Q: What does HSE06 give for AlBiS₃ (Pm, #6)?
A: The theoretical Eg (direct) is 3.16 eV and the theoretical Eg (with SOC) is 2.06 eV.

Q: What does derived from a search for surface states (r²SCAN) give for Ba₂(SO₄)₂·H₂O (P3₁21, #152) (remark: may differ on a face or cut of like energy)?
A: The bulk bandgap retention at the surface with a semilocal functional is 90 %.

Task: estimate the r²SCAN result for PdTa₁₁ (Cmmm, #65).
Answer: formation energy -0.06 eV/atom

Q: What does r²SCAN give for Heusler Ni2MnSn (Fm-3m)?
A: The formation energy is -0.24 eV/atom.
As measured, Ni2MnSn (Fm-3m) has a formation enthalpy of -118.8 kJ/mol (298 K, direct reaction calorimetry).

Task: estimate the r²SCAN+U result for Ni₄CuO₅(001) (Pnnm, #58).
Answer: γ_surf 1.03 J/m²

Q: What does r²SCAN give for NaLi5MgTe4 (Pmmn)?
A: The splitting between the top two valence bands at the VBM is 0.02 eV.

Task: estimate the r²SCAN result for BiGdO₃ (Ama2, #40) (remark: the magnetic order is undecided).
Answer: magnetization M 0.00 μ_B/atom

Q: What does r²SCAN give for VK₂RbO₄(111) (Pnma, #62)?
A: The γ_surf is 0.41 J/m².

Q: What does r²SCAN give for Y3NiTe2 (C2/m)?
A: The shear modulus μ is 27 GPa and the Young's modulus (Y) is 70 GPa.

Task: estimate the r²SCAN+rVV10, against HSE06's band edges result for Al on Si's site in Be2SiS2Br4 (Ibam) (remark: relaxed again to a volume 9% smaller than its try's).
Answer: depth ΔE of the deepest defect level from the closer of Ec and Ev 1.03 eV, acceptor ionisation energy (EA − EV) 1.03 eV, classical barrier for nonradiative carrier capture 17.88 eV and acceptor-related emission peak energy 3.12 eV

Q: What does HSE06 give for Gd₁₅PbO₂₄ (R3̄, #148)?
A: The theoretical Eg (direct) is 2.26 eV and the theoretical Eg (with SOC) is 2.15 eV.

Task: estimate the r²SCAN+U result for 2H-barium manganite (P6₃/mmc, #194).
Answer: volumetric mass density 5.83 g/cm3 and energy relative to competing phases -25 meV/atom
As measured, BaMnO3 (β, hexagonal, P63/mmc) has a density of 6.07 g/cm³ (pycnometry).

Q: What does r²SCAN+D4 give for RhSc₂Te₆ (P3̄1m, #162)?
A: The volumetric mass density is 6.10 g/cm3, the energy relative to competing phases is 179 meV/atom and the density of states at the Fermi energy is 0.52 per eV per atom.

Task: estimate the r²SCAN+U result for Fe₁₆CdGe₇O₃₂ (Cm, #8).
Answer: volume 10.8 Å³/atom

Task: estimate the r²SCAN result for WNbHf₂C₄ (P6₃/mmc, #194).
Answer: volumetric mass density 12.31 g/cm3, energy relative to competing phases 27 meV/atom, cohesive energy of the solid 7.93 eV/atom and density of states at the Fermi energy 0.25 per eV per atom

Q: What does r²SCAN give for Be₃SrO₄ (P6₃22, #182)?
A: The magnetization M is 0.00 μ_B/atom.

Task: estimate the r²SCAN result for SnN2 (Pa-3).
Answer: magnetization M 0.00 μ_B/atom

Task: estimate the r²SCAN+D4 result for Pt₇Te₂ (R32, #155).
Answer: magnetization M 0.00 μ_B/atom

Q: What does r²SCAN give for Ni₂As(111) (P4/nmm, #129) (spin polarization neglected)?
A: The E_vac − EF is 4.85 eV.

Task: estimate the r²SCAN result for AlLaBr₆ (Pnna, #52).
Answer: formation energy -1.79 eV/atom

Task: estimate the r²SCAN result for MoC (P213).
Answer: magnetization M 0.00 μ_B/atom

Q: What does r²SCAN give for Al₆Zr₇Mg (P6̄m2, #187)?
A: The volumetric mass density is 4.99 g/cm3, the energy relative to competing phases is 53 meV/atom, the cohesive energy of the solid is 4.94 eV/atom and the density of states at the Fermi energy is 0.43 per eV per atom.

Q: What does r²SCAN give for RuCuGe2 (Pmn21)?
A: The incompressibility is 148 GPa.

Q: What does r²SCAN+rVV10 give for Al₅LiS₈ (F4̄3m, #216) (spin polarization neglected)?
A: The volumetric mass density is 2.67 g/cm3 and the cohesive energy of the solid is 4.53 eV/atom.
Measurements on Li0.5Al2.5S4 (alloy, spinel, Fd-3m) find a density of 2.65 g/cm³ (X-ray density).